We ran rev-vdW-DF2 on MgSn2O3 [P4/nmm, tetragonal] (-2.25% biaxial strain parallel to (001)) and found that its volume per atom is 17 Å^3/atom.
When MgO [Fm-3m] is calculated with PBEsol, the volume per atom is 9 Å^3/atom. Experimentally, MgO (Fm-3m) has a volume of 9.34 Å³/atom (296 K, diffraction).